Task: estimate the PW91 result for hexagonal MoSSe in P-6m2, no. 187 (30% unlike-species pairs, P-6m2 ordering) (remark: doubtful: it includes the strain energy of another functional's geometry).
Answer: energy relative to the P3m1 order 1.553 meV/atom

Q: What does PBE+D3(BJ)-ATM give for rock-salt TiN in Fm-3m, no. 225 (uniaxial strain ∥ [001]: -2%)?
A: The density of states at the Fermi level is 0.402 states/eV per atom, the mean Fermi velocity is 7.326 10⁵ m/s, the energy relative to the unstrained cell is 7.808 meV/atom and the uniaxial stress, positive in tension is -13.70 GPa.

Q: What does SCAN give for orthorhombic La₃TaO₇ in Cmmm, no. 65?
A: The calculated smallest direct gap is 4.081 eV.
Measurements on La3TaO7 (orthorhombic weberite, Cmcm) find a band gap of 4.6 eV.

Q: What does PBEsol give for rhombohedral CoCuSi₄ in R-3m, no. 166 (under biaxial strain of +3% in the (0001) plane)?
A: The density of states within about 0.2 eV of the Fermi level is 0.288 states/eV per atom, the energy relative to the unstrained cell is 18.68 meV/atom and the mean in-plane stress, positive in tension is 7.327 GPa.

Task: estimate the PBE+D2 result for YGa3Al2N6 in Cm.
Answer: hole mass (harmonic mean over directions) 1.191 m_e

Task: estimate the LDA result for tetragonal Cd₃Hg₂Se₅ in I-4m2, no. 119.
Answer: volume 27.8 Å³/atom

Task: estimate the rigid-ion Morse (force field) result for monoclinic MgZn₃O₄ in C2/m, no. 12.
Answer: volume 9.2 Å³/atom

Q: What does EAM (force field) give for hcp Al in P63/mmc?
A: The bulk modulus is 81 GPa.
Experimentally, Al (Fm-3m) has a bulk modulus of 75 GPa (293 K).

Task: estimate the PET-MAD-S 1.6 (machine-learned potential) result for orthorhombic Nb₂V₂CN₃ in Imm2, no. 44 (ε = +3% along [001], all other strain components zero).
Answer: energy relative to the unstrained cell 14.58 meV/atom and uniaxial stress, positive in tension 15.41 GPa

Q: What does PBE+U give for orthorhombic GdCr₆Sn₆ in Cmmm, no. 65?
A: The largest spin moment on one atom is 6.990 μB.

Task: estimate the rVV10 result for trigonal HfSSe in P-3m1, no. 164.
Answer: volume 24.2 Å³/atom

Q: What does r2SCAN give for Ru2Rh in C2/c (+1.2% uniaxial strain along [001])?
A: The longest distance from Ru to its first shell of neighbours is 2.713 Å and the mean transverse strain is -0.353 %.

Task: estimate the RPBE result for tetragonal Hg₂SnSe₄ in I-4, no. 82.
Answer: formation energy -0.36 eV/atom

Q: What does PBE give for In3Au2CuSn6 in P-3m1?
A: The density is 7.888 g/cm³, the mean distance to the nearest neighbour is 2.865 Å, the lattice constant a is 4.485 Å, the lattice constant c is 18.30 Å and the mean distance from the In site to its 8 nearest neighbours is 3.179 Å.

Q: What does r2SCAN give for rock-salt LaN in Fm-3m (+3% biaxial strain in the (001) plane) (remark: doubtful: the gap is so narrow that the bands may be crossed or inverted)?
A: The calculated smallest direct gap is 0.021 eV.

Q: What does LDA give for AlInGa6P2As6 in Cm (+1.5% shear strain between [100] and [010])?
A: The mean distance to the nearest neighbour is 2.400 Å, the shortest distance from Al to its first shell of neighbours is 2.389 Å and the longest distance from Al to its first shell of neighbours is 2.451 Å.

Task: estimate the PBE result for Ti3Mn3Sn2 in P-6m2 (-0.5% uniaxial strain along [0001]) (remark: doubtful).
Answer: lattice constant a 5.827 Å, lattice constant c 4.473 Å, density 6.890 g/cm³, mean distance to the nearest neighbour 2.774 Å, shortest distance from Ti to its first shell of neighbours 2.748 Å and longest distance from Ti to its first shell of neighbours 3.077 Å

Task: estimate the PBEsol result for orthorhombic PbSiGe₂ in Pmm2, no. 25 (sheared by +6.75% between the [100] and [001] axes).
Answer: mean distance to the nearest neighbour 2.500 Å, shortest distance from Pb to its first shell of neighbours 2.641 Å and longest distance from Pb to its first shell of neighbours 2.713 Å

Q: What does EAM (force field) give for orthorhombic Fe₂Co₃Ni₃ in Pmc2₁, no. 26 (remark: without LO-TO splitting)?
A: The highest zone-center phonon frequency is 310 cm-1.

Task: estimate the r2SCAN+SOC result for ThGa12 in Fm-3m.
Answer: volume 22.0 Å³/atom

Task: estimate the PET-OMat-S (machine-learned potential) result for cubic MgS in F-43m, no. 216.
Answer: longitudinal speed of sound in a polycrystal 6.340 km/s, transverse speed of sound in a polycrystal 3.111 km/s and elastic Debye temperature 365.1 K

Q: What does AM05 give for Si in P63/mmc (remark: doubtful)?
A: The mean Fermi velocity is 14.46 10⁵ m/s.

Q: What does MACE-MPA-0 (machine-learned potential) give for trigonal Co₂OS in P3m1, no. 156 (remark: doubtful: it relaxed to a cell whose proportions differ from the given one's by over 8%)?
A: The shear modulus (Hill average) is 21.37 GPa, the Young's modulus (Hill average) is 58.30 GPa, the elastic constant C11 is 97.23 GPa, the elastic constant C12 is 54.72 GPa, the elastic constant C13 is 59.29 GPa and the elastic constant C33 is 105.2 GPa.

Q: What does PET-OMAD-S (machine-learned potential) give for theta-Al₂O₃ (uniaxial strain ∥ [001]: +1%)?
A: The volume is 9.5 Å³/atom.
In experiments on unstrained Al2O3 (C2/m), the volume is 9.37 Å³/atom (diffraction).

Q: What does PET-OMat-S (machine-learned potential) give for monoclinic AuHgPbP₂ in Cm, no. 8 (uniaxial strain ∥ [001]: -2.4%)?
A: The volume is 23.4 Å³/atom.

Task: estimate the PBEsol result for hexagonal MoReTe₄ in P-6m2, no. 187 (at 3 GPa).
Answer: net magnetic moment 0.00 μB/atom

Q: What does PBEsol give for thortveitite-type In₂Ge₂O₇ in C2/m, no. 12 (uniaxial strain ∥ [010]: +2%)?
A: The lattice constant a is 6.612 Å, the lattice constant b is 9.046 Å, the lattice constant c is 4.933 Å, the density is 5.611 g/cm³, the mean distance to the nearest neighbour is 1.826 Å and the shortest distance from In to its first shell of neighbours is 2.133 Å.
Experimentally, In2Ge2O7 (C2/m) has a = 6.647, b = 8.773, c = 4.918 Å (300 K, X-ray diffraction, on the paper's own axes).

Task: estimate the MACE-MPA-0 (machine-learned potential) result for trigonal Ga₂AlAs₃ in P3m1, no. 156 (uniaxial strain ∥ [11-20]: -1%) (remark: without LO-TO splitting).
Answer: highest zone-center phonon frequency 335 cm-1

Q: What does PBEsol give for InAlSb2 in P-4m2?
A: The volume is 31.8 Å³/atom.

Task: estimate the EAM (force field) result for orthorhombic TiW in Cmmm, no. 65 (remark: without LO-TO splitting).
Answer: highest zone-center phonon frequency 285 cm-1

Q: What does PBEsol give for AuCd3 in Pm-3m (-1.6% biaxial strain in the (001) plane)?
A: The volume is 19.0 Å³/atom.
Measurements on unstrained AuCd3 (P63cm) find a volume of 20.38 Å³/atom (diffraction).

Task: estimate the PET-MAD-S 1.6 (machine-learned potential) result for monoclinic LuBiTa₂Se₈ in Cm, no. 8.
Answer: volume 27.8 Å³/atom